First-principles data

formula & symmetry & case & measured & functional & volume in the local-density approximation [Å³ per atom] & LDA formation energy [eV/atom] \\
\hline
CoMoB & Pnma & compare: mixture & volume = 10.26 Å³/atom (diffraction) & DFT-LDA & 9.76 & -0.533 \\
GaPt$_2$I$_7$ & I4$_1$ & compare: mixture & - & DFT-LDA & 35.43 & -0.162 \\
cubic WNa$_2$O$_4$ & - & compare: elements & volume = 13.59 Å³/atom (298 K, diffraction), formation enthalpy = -1541.8 kJ/mol (cubic, 298 K) & DFT-LDA & 12.73 & -2.378 \\
Al$_5$Ga$_4$Yb$_3$ & P4/mmm & compare: mixture & - & DFT-LDA & 17.39 & -0.466 \\